HSE gives Zr2PbBaO6 (P4/mmm) a computed band gap of 4.60 eV.
optB88-vdW gives AlScYN3 (Imm2) a computed band gap of 0.64 eV.
In experiments on AlGaO3 (alloy, R-3c), the band gap is 6.45 eV (film, XPS energy-loss onset). PBE0@PBE gives AlGaO3 (R3c) (+1.5% biaxial strain in the (10-10) plane) a computed band gap of 6.19 eV.
LDA predicts that Co3Ti3Ge2Si (P-62m) (-0.5% biaxial strain in the (0001) plane) has a computed band gap of 0.00 eV.